Crystal & Space group & System & Method & Remark & Cell volume per atom [Å³/atom] & expt. \\
\hline
orthorhombic HfSn₂SiO₈ & Cmmm & - & DFT-PBEsol & - & 11.1 & - \\
monoclinic CaYCuS₃ (calcium yttrium copper sulfide) & C2/m & - & SevenNet-l3i5 (machine-learned potential) & - & 21.2 & - \\
orthorhombic MgCd₂ZnTe₄ (magnesium cadmium zinc telluride) & Pmm2 & - & vdW-DF-cx & - & 32.5 & - \\
GaAlP2 & C2/m & at 1 GPa & DFT-PBEsol & - & 20.3 & - \\
cubic niobium & Fd-3m & - & GFN1-xTB (tight binding) & - & 20.9 & Nb (Im-3m): volume 18.07 Å³/atom (diffraction) \\
orthorhombic zinc indate & Imma & - & r2SCAN+D4 & - & 12.5 & - \\
trigonal Sn₂TiS₃Se₃ & P3m1 & - & r2SCAN+D3(BJ) & - & 23.3 & - \\
orthorhombic silicon ditelluride & Ibam & - & rVV10 & - & 34.6 & - \\
La2NiAg & R3m & - & r2SCAN+rVV10 & - & 27.3 & - \\
ZrVB4 & Immm & - & DFT-PBEsol & - & 9.0 & - \\
SrHfCuAs2 & I-4m2 & - & r2SCAN+rVV10 & - & 22.1 & - \\
tetragonal LaAuTe (lanthanum gold telluride) & P4/nmm & - & DFT-r2SCAN & - & 29.3 & - \\
rhombohedral Hf₃Al₂B₄ (hafnium aluminum boride) & R32 & -0.8% [1-100] uniaxial strain & HISS & - & 12.2 & - \\
alpha-lithium magnesium nitride & F-43m & - & DFT-r2SCAN & - & 10.1 & - \\
MgCd2O3 & P-3m1 & -0.75% biaxial strain in the (0001) plane & PET-OMat-S (machine-learned potential) & - & 12.2 & - \\
Bi3ScS3Te3 & Pm & - & r2SCAN+D3(BJ) & - & 29.3 & - \\
orthorhombic Y₂Si₃ (yttrium silicide) & Imm2 & - & DFT-PBEsol & - & 20.7 & - \\
monoclinic ScYAl₂N₄ (scandium yttrium aluminum nitride) & P2/m & - & PET-OMAD-S (machine-learned potential) & - & 10.5 & - \\
Ir2PdIn3 & P4/mmm & - & DFT-PBEsol & - & 16.7 & - \\
cubic iron disilicide & Fm-3m & under biaxial strain of +1% in the (111) plane & MACE-MPA-0 (machine-learned potential) & - & 13.2 & unstrained FeSi2 (P4/mmm): volume 12.47 Å³/atom (diffraction) \\
wurtzite-kesterite copper zinc silicon sulfide & - & +1% [100] uniaxial strain & DFT-PBEsol & - & 17.6 & unstrained Cu2ZnSiS4 (Pmn21): volume 18.26 Å³/atom (296 K, diffraction) \\
tetragonal SRO & I4/mcm & +1% [001] uniaxial strain & DFT-PBEsol & - & 11.9 & unstrained SrRuO3 (Pnma): volume 12.08 Å³/atom (diffraction) \\
rhombohedral YCaTeSe & R3m & - & rev-vdW-DF2 & - & 27.4 & - \\
triclinic AuSeH & P-1 & - & DFT (LDA) & doubtful: it relaxed to a cell whose proportions differ from the given one's by over 8% & 18.7 & - \\
TiPt4 & I4/m & - & DFT-HSE06 & - & 15.1 & - \\
trigonal GaPSiTe & P3m1 & - & r2SCAN+D3(BJ) & - & 24.8 & - \\
cubic intermetallic TiCoNiAl & F-43m & - & OFR2 & - & 12.3 & - \\
trigonal Ba₂CaH₆ (barium calcium hydride) & P-3m1 & - & DFT-PBEsol & - & 15.4 & - \\
triclinic GaBr₂I & P-1 & P = 2 GPa & r2SCAN+D3(BJ) & - & 30.9 & - \\
rhombohedral barium titanate & R-3 & - & r2SCAN+D3(BJ)-ATM & - & 14.3 & BaTiO3 (R3m): volume 12.83 Å³/atom (diffraction) \\
monoclinic lead sulfide & P2₁/m & P = 6 GPa & optB86b-vdW & - & 25.1 & PbS (Fm-3m) at ambient pressure: volume 25.86 Å³/atom (120 K, diffraction) \\
hexagonal Sc₅C₃N & P6₃mc & - & DFT-r2SCAN & - & 15.6 & - \\